{"compound": "YNi2C2", "space_group": "Pm", "method": "DFT (r2SCAN)", "volume [Å³ per atom]": 12}
{"compound": "HfPdBi2O6", "space_group": "P1", "method": "r²SCAN+rVV10", "volume [Å³ per atom]": 15}
{"compound": "AsF6B", "space_group": "R3", "method": "r²SCAN+rVV10", "volume [Å³ per atom]": 14}
{"compound": "PbPtTi", "space_group": "F-43m", "method": "DFT (r2SCAN)", "volume [Å³ per atom]": 21}
{"compound": "MoCrF7", "space_group": "C2", "method": "HSE06+D3", "volume [Å³ per atom]": 13}
{"compound": "MnTa7Ti4", "space_group": "P4_2/mmc", "method": "DFT (r2SCAN)", "volume [Å³ per atom]": 18}
{"compound": "tetragonal CsN3", "system": "spin polarization neglected", "method": "DFT (r2SCAN)", "volume [Å³ per atom]": 22}
{"compound": "V2LaBaO6", "space_group": "P4/mmm", "method": "DFT (r2SCAN)", "volume [Å³ per atom]": 12}
{"compound": "RuFeSc2", "space_group": "Fm-3m", "method": "DFT (r2SCAN)", "volume [Å³ per atom]": 17}
{"compound": "CuLuS2", "space_group": "P2_1/c", "method": "r²SCAN+rVV10", "volume [Å³ per atom]": 18, "lab value": "CuLuS2 (Pnma): volume 20.06 Å³/atom (diffraction)"}
{"compound": "Be4NiO5", "space_group": "Pmn21", "method": "DFT (r2SCAN)", "volume [Å³ per atom]": 7}
{"compound": "Fe2Sr2O5", "space_group": "Pbcm", "method": "r²SCAN+U", "volume [Å³ per atom]": 14, "lab value": "Fe2Sr2O5 (Ima2): volume 13.57 Å³/atom (diffraction)"}
{"compound": "MgCa4O5", "space_group": "R-3m", "method": "r²SCAN+U", "volume [Å³ per atom]": 13}
{"compound": "Mg2Be2ON2", "space_group": "R-3m", "method": "DFT (r2SCAN)", "volume [Å³ per atom]": 8}
{"compound": "Al4Zn2CuPd3Fe2", "space_group": "P-3m1", "method": "DFT (r2SCAN)", "volume [Å³ per atom]": 13}
{"compound": "FeGaAlRhO6", "space_group": "P3m1", "method": "r²SCAN+U", "volume [Å³ per atom]": 10}
{"compound": "RuTa", "space_group": "P2/m", "method": "revTPSS", "volume [Å³ per atom]": 16, "lab value": "RuTa (P4/mmm): volume 15.79 Å³/atom (diffraction)"}
{"compound": "BeSrSi5", "space_group": "Cmc2_1", "method": "DFT (r2SCAN)", "volume [Å³ per atom]": 19}
{"compound": "NiLiSiO4", "space_group": "Pnma", "method": "r²SCAN+U", "volume [Å³ per atom]": 9}
{"compound": "HfAgSn2", "space_group": "P4/nmm", "method": "DFT (r2SCAN)", "volume [Å³ per atom]": 21}
{"compound": "CoMnPr2C2", "space_group": "P4_2/mcm", "method": "DFT (r2SCAN)", "volume [Å³ per atom]": 18}
{"compound": "V2RuO5", "space_group": "C2", "method": "r²SCAN+U", "volume [Å³ per atom]": 10}
{"compound": "Sn2C", "space_group": "P-3m1", "method": "DFT (r2SCAN)", "volume [Å³ per atom]": 21}
{"compound": "Al2GaScO6", "space_group": "Cm", "method": "DFT (r2SCAN)", "volume [Å³ per atom]": 11}